DFT results

compound; space group; case; measured; method; remark; result
lead(II) hydride (PbH₂); #62; -; -; DFT-PBE; doubtful: it includes the strain energy of another functional's geometry; formation energy 0.39 eV/atom
Bi₂Sn₂Ni₃; #8; -; -; DFT-PBEsol; -; "shortest distance from Ni to its first shell of neighbours 2.511 Å; longest distance from Ni to its first shell of neighbours 2.886 Å"
zinc tungsten oxide (ZnWO₄); -; two-dimensional crystal, strained +2% along both in-plane axes; -; DFT (LDA); -; ionization energy 7.93 eV
HfGeSiN4; Cm; -; -; DFT-PBEsol; -; mean distance from the Hf site to its 6 nearest neighbours 2.140 Å
Pd₂PtFe₉; #123; -; -; DFT-PBEsol; -; formation energy 0.05 eV/atom
In₂Mg₅; #12; -; -; PET-MAD-S 1.6 (machine-learned potential); doubtful; volume 22.9 Å³/atom
In2CO; R-3m; -2.4% uniaxial strain along [0001]; -; SevenNet-l3i5 (machine-learned potential); -; "energy relative to the unstrained cell 3.649 meV/atom; uniaxial stress, positive in tension -3.444 GPa"
AlIn₂ScN₄; #111; -; -; MACE-MPA-0+D3(BJ) (machine-learned potential); -; "shear modulus (Hill average) 49.48 GPa; Young's modulus (Hill average) 132.2 GPa; elastic constant C11 183.8 GPa; elastic constant C12 115.6 GPa; elastic constant C13 113.5 GPa; elastic constant C33 159.1 GPa"
HfLa₂N₂O₂; #187; -; -; DFT-PBE; -; volume 16.3 Å³/atom
Ga3AlP2As2; Pm; +0.8% biaxial strain in the (001) plane; -; DFT (LDA); -; "energy relative to the unstrained cell 1.444 meV/atom; mean in-plane stress, positive in tension 1.376 GPa"
Zn₂Cd₂S₃Se; #156; +1.2% uniaxial strain parallel to [1-100]; -; PBE+D3(BJ); -; mean electron effective mass 0.14 m_e
Ga4B2N3Sb3; Cm; -; -; DFT-PBEsol; -; theoretical band gap 0.00 eV
Cd5ZnS3Se3; P3m1; -; -; DFT-PBEsol; -; "hole mass (harmonic mean over directions) 0.258 m_e; shear modulus (Hill average) 17.84 GPa; Young's modulus (Hill average) 48.55 GPa; elastic constant C11 86.23 GPa; elastic constant C12 44.97 GPa"
IrRu; #221; -; -; AM05; doubtful: it includes the strain energy of another functional's geometry; energy relative to the P4/mmm structure 693.6 meV/atom
MgGe₂PbO₅; #156; under 0.5 GPa; -; rVV10; -; "lattice constant a 3.358 Å; lattice constant c 13.72 Å; density 5.660 g/cm³; mean distance to the nearest neighbour 2.121 Å; shortest distance from Mg to its first shell of neighbours 1.939 Å; longest distance from Mg to its first shell of neighbours 1.939 Å"
MoTiNa₂O₆; #146; biaxially strained by +1.5% in the (0001) plane; -; rev-vdW-DF2; doubtful; hole mass (harmonic mean over directions) 2.504 m_e
ZrHf₂Si₃N₈; #1; -; -; DFT-PBE; -; theoretical smallest direct gap 2.691 eV
CsCl-type AgLi; -; -; -; DFT-r2SCAN; doubtful; mean Fermi velocity 9.528 10⁵ m/s
VTiO₄; #7; -; -; DFT-r2SCAN; -; net magnetic moment 0.17 μB/atom
corundum-type dititanium trioxide; -; +1.5% uniaxial strain parallel to [0001]; -; DFT-PBEsol; -; mean transverse strain -0.479 %
KH₂PO₃S; #8; biaxially strained by -0.5% in the (010) plane; unstrained KH2PO3S (Cm): volume = 14.40 Å³/atom (293 K, diffraction); DFT-PBEsol; -; volume 14.0 Å³/atom
dibarium nitride (Ba₂N); #166; -; -; rev-vdW-DF2; -; "density of states within about 0.2 eV of the Fermi level 0.583 states/eV per atom; mean Fermi velocity 2.954 10⁵ m/s"
Bi₂Mg₂Ca; #164; +3% strain along the [0001] axis, no transverse cell relaxation; -; GW (G0W0 from PBE); -; theoretical band gap 1.01 eV
NiZrH₂; #65; -; -; PET-OMat-S (machine-learned potential); -; formation energy -0.34 eV/atom
nickel tantalate (NiTa₂O₆); #2; biaxially strained by +1% in the (001) plane; unstrained NiTa2O6 (P42/mnm): volume = 11.33 Å³/atom (diffraction); PET-OMat-S (machine-learned potential); -; volume 13.1 Å³/atom
MoWSe₃Te; #156; biaxially strained by +1% in the (0001) plane; -; PBE+D3(BJ); -; "energy relative to the unstrained cell 2.449 meV/atom; mean in-plane stress, positive in tension 2.019 GPa"
ZnRh; Pm-3m; -; -; optB88-vdW; -; "density of states within about 0.2 eV of the Fermi level 0.737 states/eV per atom; mean Fermi velocity 4.950 10⁵ m/s"
LiAg3Cl4; P-43m; -; -; PET-OMat-S (machine-learned potential); -; volume 25.8 Å³/atom
titanium(IV) oxide-B; -; biaxially strained by +3% in the (001) plane; -; GFN1-xTB (tight binding); -; "energy relative to the unstrained cell 15.69 meV/atom; mean in-plane stress, positive in tension 7.143 GPa"
Al₂NaKTe₄; #97; -; -; vdW-DF-cx; doubtful; hole mass (harmonic mean over directions) 0.539 m_e
Ni₄CoGd; #65; +1.5% uniaxial strain parallel to [100]; -; r2SCAN+rVV10; -; "density of states within about 0.2 eV of the Fermi level 0.715 states/eV per atom; spin polarisation near the Fermi level -55.61 %; largest spin moment on one atom 6.714 μB"
In₂LuScO₆; #121; -; -; SevenNet-l3i5+D3(BJ) (machine-learned potential); -; formation energy -2.17 eV/atom